Calculations on ScYN2 (P4/mmm) with PET-MAD-S 1.6 (machine-learned potential) yield a shear modulus (Hill average) of 135.8 GPa, a Young's modulus (Hill average) of 318.2 GPa, an elastic constant C11 of 338.7 GPa, an elastic constant C12 of 74.99 GPa, an elastic constant C13 of 70.04 GPa and an elastic constant C33 of 346.9 GPa.
Calculations on cinnabar-type HgSe (P3221) with r²SCAN+rVV10 yield a volume of 26 Å³ per atom. As measured, HgSe (F-43m) has a volume of 28.07 Å³/atom (diffraction).
With PET-OMat-S (machine-learned potential), we obtain for MnAuNiIn (F-43m) a volume of 16 Å³ per atom.
Calculations on ordered ZnS0.5Te0.5 (P-4m2) (biaxial ε_∥ = -1.5%, (110) plane) with Stillinger-Weber (force field) yield a volume of 24 Å³ per atom.
Calculations on zinc-blende ZnS (F-43m) with AM05 (remark: doubtful: it includes the strain energy of another functional's geometry) yield an energy relative to the R3m structure of -1.85 meV/atom.
With MACE-MPA-0 (machine-learned potential), we obtain for LaPb2TaO6 (C2/m) a bulk modulus of 105 GPa.
With rev-vdW-DF2, we obtain for WSe2 (R3m) (lattice fixed to that of WS2) a bulk modulus of 116 GPa. Experimentally, unstrained WSe2 (P63/mmc) has a bulk modulus of 72 GPa.
Calculations on CdZn2O3 (Imm2) (biaxial ε_∥ = +0.75%, (100) plane) with PBE+D4 yield a volume of 14 Å³ per atom.
Calculations on ordered GeS0.25Se0.75 (Pm) (under uniaxial strain of +3.6% in the [100] direction, other dimensions fixed) with HSE06@PBE yield a calculated smallest direct gap of 1.824 eV.
With rVV10, we obtain for PbB2GeO6 (R-3) a calculated band gap of 3.4 eV.
With MACE-MPA-0 (machine-learned potential), we obtain for MgZnO2 (R-3m) (+0.8% biaxial strain in the (0001) plane) a lowest optical phonon at the zone centre (negative if imaginary) of 150.0 cm⁻¹.
With DFT (PBE), we obtain for ReMoO6 (P4mm) a volume of 14 Å³ per atom.
Calculations on Ge3SeTe2 (C2/m) with HSE03 yield a calculated smallest direct gap of 0.422 eV.
Calculations on Nb2W2Mo (Cm) (+3% biaxial strain in the (001) plane, other dimensions held) with DFT (PBEsol) yield a density of states within about 0.2 eV of the Fermi level of 0.538 states/eV per atom, an energy relative to the unstrained cell of 47.59 meV/atom and a mean in-plane stress, positive in tension of 14.87 GPa.
Calculations on Ag3In3Sn2 (Pm) with MACE-MPA-0 (machine-learned potential) (remark: without LO-TO splitting) yield a highest zone-center phonon of 129 cm⁻¹.
Calculations on ZrSn3O6 (P4/mmm) with DFT (PBEsol) yield a hole mass (harmonic mean over directions) of 0.394 m_e.
Calculations on Cd2HgS2Se (P3m1) with GW (G0W0 from PBE) yield a calculated smallest direct gap of 0.652 eV.
Calculations on a sheet of MnBi2S4 (+0.5% biaxial strain in its plane) with AM05 yield an ionization energy of 5.4 eV.
With DFT (PBEsol), we obtain for Al3B3N5As (Cm) a mean distance from the As site to its 3 nearest neighbours of 2.007 Å.
With PET-OMat-S (machine-learned potential), we obtain for ordered Sn0.0625Ge0.9375 (P3m1) a formation energy of 0.0 eV per atom.
With PET-OMAD-S (machine-learned potential), we obtain for BaTaS3 (P63/mmc) a bulk modulus of 52 GPa.
Calculations on InGaPSb (Pmm2) (+1% biaxial strain in the (001) plane) with PBE+D3(BJ) yield an energy relative to the unstrained cell of 1.213 meV/atom and a mean in-plane stress, positive in tension of 0.815 GPa.
Calculations on LaLuO3 (Pnma) (+2% uniaxial strain along [001]) with PBE0@PBE yield a calculated smallest direct gap of 8.175 eV. Experimentally, LaLuO3 (Pnma) has an optical gap of 5.6 eV (at an unstated temperature, on a single crystal).
Calculations on YScInN3 (I4mm) with DFT (PBEsol) (remark: doubtful) yield an electron effective mass of 0.28 electron masses.
Calculations on MoCo2 (Fd-3m) (+2.4% biaxial strain in the (001) plane) with rev-vdW-DF2 yield a magnetic moment of 0.5 μB per atom.
With DFT (r2SCAN), we obtain for TcO2 (P21/c) a calculated band gap of 0.0 eV.
Calculations on ReTe2 (P-3m1) with rev-vdW-DF2 yield a density of states within about 0.2 eV of the Fermi level of 0.668 states/eV per atom, a mean Fermi velocity of 3.303 10⁵ m/s, a spin polarisation near the Fermi level of 60.19 %, a largest spin moment on one atom of 1.008 μB and an energy relative to the trigonal prismatic (2H) structure of 105.0 meV/atom.
Calculations on InAl2As3 (P3m1) with DFT (PBEsol) yield a bulk modulus of 66 GPa.
Calculations on a 2D sheet of Sb2OTe2 (in-plane strain: +1.5%, biaxial) with HSE06@PBE yield an electron affinity of 3.5 eV.
Calculations on D1a WNi4 with MACE-MPA-0 (machine-learned potential) yield a volume of 12 Å³ per atom. When it is measured, the volume is 11.67 Å³/atom (diffraction).
With r²SCAN+D3(BJ), we obtain for KGeI3 (Pm-3m) an electron effective mass of 0.07 electron masses.
With DFT (PBEsol), we obtain for beta-Ge3N4 (P63/m) (+2.4% equibiaxial strain in (0001), other strain components zero) a mean distance to the nearest neighbour of 1.870 Å, a shortest distance from N to its first shell of neighbours of 1.869 Å and a longest distance from N to its first shell of neighbours of 1.892 Å.